Simulation summary

Crystal, Space group, Case, Theory, Result, lab value
A15 Nb3Sn, #223, (110) in-plane biaxial strain of -1%, HSE12s, ΔE vs. the undeformed cell -4.214 meV per atom; average in-plane stress (σ_xx + σ_yy)/2 (tensile > 0) -0.868 GPa, -
AuSbSe, #12, P = 2 GPa, DFT-PBEsol, electronic DOS in a window of about ±0.2 eV centered on the Fermi energy 0.301 states/eV per atom, -
Br, #64, -, HSE06+D3, calculated E_g 2.95 eV, -
chalcopyrite ZnGeAs2, I-42d, at 0.5 GPa, vdW-DF2, "c44 38.79 GPa; Voigt-Reuss-Hill Poisson ratio ν_VRH 0.238; speed of sound (longitudinal, polycrystalline) 4.335 km s⁻¹; speed of sound (shear waves, polycrystal) 2.543 km s⁻¹; Debye temperature from elastic wave velocities 284.8 K", "ZnGeAs2 (I-42d) at ambient pressure: transverse speed of sound 2.73 km/s, Debye temperature 263 K (from elastic constants)"
HgZnSe2, #115, "Pm-type order, 67% pairs of dissimilar atoms", RPA@r²SCAN, total-energy difference E − E(ordered R3m) -14.51 meV per atom, -
Mn4Si7, #116, uniaxial strain ε = +1.6% along [001], DFT-HSE06, calculated minimum vertical band gap 1.437 eV, "Mn4Si7 (P-4c2): smallest direct gap 0.9 eV (film, optical absorption)"
VMoS2Te2, #160, in the WMoS2Te2 lattice, r²SCAN+D3(BJ), net magnetic moment μ 0.15 Bohr magnetons per atom, -
CsLiOsO4, #82, -, MACE-MPA-0 (machine-learned potential), polycrystalline shear modulus in the Voigt-Reuss-Hill approximation 8.83 GPa; Young's modulus (Voigt–Reuss–Hill average) 23.55 GPa; c11 43.86 GPa; c12 7.09 GPa; c13 17.96 GPa; c33 38.46 GPa, -